Simulation summary

When Ga3Al2Sb5 [R3m] is calculated with DFT (PBE), the unit cell dimension a is 4.401 Å, the unit-cell parameter c is 53.84 Å, the mass per unit volume is 4.810 g cm⁻³, the ⟨d_NN⟩ is 2.692 Å, the min. Al–1NN distance is 2.694 Å and the longest Al–neighbour distance in the first coordination sphere is 2.702 Å. When Sr2RuTaO6 [P4/mmm] is calculated with DFT (PBEsol), the unit cell dimension a is 3.986 Å, the unit-cell parameter c is 7.916 Å, the mass per unit volume is 7.306 g cm⁻³ and the ⟨d_NN⟩ is 2.113 Å. When K4HgP2 [R-3m] is calculated with DFT (PBE), the unit cell dimension a is 5.705 Å, the unit-cell parameter c is 27.33 Å, the mass per unit volume is 2.709 g cm⁻³ and the ⟨d_NN⟩ is 2.936 Å. Experimentally, K4HgP2 (R-3m) has a = 5.671, c = 26.977 Å (diffraction). We ran DFT (PBE) on PtNiGe2 [Pmc21] and found that its unit cell dimension a is 3.606 Å, its unit cell dimension b is 6.067 Å, its unit-cell parameter c is 5.583 Å, its mass per unit volume is 10.85 g cm⁻³, its ⟨d_NN⟩ is 2.424 Å and its min. Ge–1NN distance is 2.409 Å. We ran DFT (PBEsol) on WTiAl10 [P312] ([0001] axis strained uniaxially by -3%) and found that its unit cell dimension a is 4.945 Å, its unit-cell parameter c is 8.689 Å, its mass per unit volume is 4.527 g cm⁻³, its ⟨d_NN⟩ is 2.714 Å, its min. Al–1NN distance is 2.702 Å and its longest Al–neighbour distance in the first coordination sphere is 2.901 Å. When mohite (Cu2SnS3) ([010] axis strained uniaxially by -3.6%) is calculated with DFT (PBEsol), the unit cell dimension a is 6.695 Å, the unit cell dimension b is 11.01 Å, the unit-cell parameter c is 6.728 Å, the mass per unit volume is 4.901 g cm⁻³, the ⟨d_NN⟩ is 2.286 Å and the min. Sn–1NN distance is 2.404 Å. In the lab, Cu2SnS3 (Cc) shows a = 6.65, b = 11.53, c = 6.66 Å (powder, on the paper's own axes). In the lab, unstrained Cu2SnS3 (monoclinic, Cc) shows a density of 4.708 g/cm³ (single crystal, X-ray density). When BaCrSb2 [I4/mmm] ([001] axis strained uniaxially by +1.5%) is calculated with DFT (PBE), the unit cell dimension a is 4.388 Å, the unit-cell parameter c is 25.44 Å, the mass per unit volume is 5.870 g cm⁻³, the ⟨d_NN⟩ is 3.044 Å, the min. Sb–1NN distance is 2.754 Å and the longest Sb–neighbour distance in the first coordination sphere is 3.103 Å. When Ca2ScVO6 [I4/m] is calculated with DFT (PBE), the unit cell dimension a is 5.445 Å, the unit-cell parameter c is 7.897 Å, the mass per unit volume is 3.859 g cm⁻³, the ⟨d_NN⟩ is 2.016 Å, the min. O–1NN distance is 1.885 Å and the longest O–neighbour distance in the first coordination sphere is 2.085 Å. When Mg2Cd6S3Se5 [Cm] (-1% biaxial strain in the (001) plane) is calculated with r2SCAN meta-GGA, the unit cell dimension a is 28.23 Å, the unit cell dimension b is 4.204 Å, the unit-cell parameter c is 7.424 Å, the mass per unit volume is 4.727 g cm⁻³, the ⟨d_NN⟩ is 2.548 Å and the min. S–1NN distance is 2.432 Å. We ran DFT (PBE) on Pt5InP [P4/mmm] (+0.5% biaxial strain parallel to (110)) and found that its unit cell dimension a is 3.998 Å, its unit-cell parameter c is 7.112 Å, its mass per unit volume is 16.38 g cm⁻³, its ⟨d_NN⟩ is 2.561 Å, its min. In–1NN distance is 2.815 Å and its longest In–neighbour distance in the first coordination sphere is 2.916 Å. In experiments on unstrained Pt5InP (tetragonal 1-5-1 layered structure, P4/mmm), a = 3.947, c = 6.974 Å (300 K, synchrotron powder XRD). We ran DFT (PBEsol) on Hf2MnCo [P4/mmm] (P4/mmm configuration, 67% heteroatomic pairs) and found that its unit cell dimension a is 3.087 Å, its unit-cell parameter c is 6.274 Å, its mass per unit volume is 13.08 g cm⁻³ and its ⟨d_NN⟩ is 2.688 Å. We ran DFT (PBE) on AlTaO4 [I-4m2] (-2% biaxial strain in the (001) plane) and found that its unit cell dimension a is 3.762 Å, its unit-cell parameter c is 9.818 Å, its mass per unit volume is 6.501 g cm⁻³, its ⟨d_NN⟩ is 1.937 Å, its min. O–1NN distance is 1.929 Å and its longest O–neighbour distance in the first coordination sphere is 2.028 Å. Experiment gives unstrained AlTaO4 (alumotantite, Pbcn) a density of 7.47 g/cm³.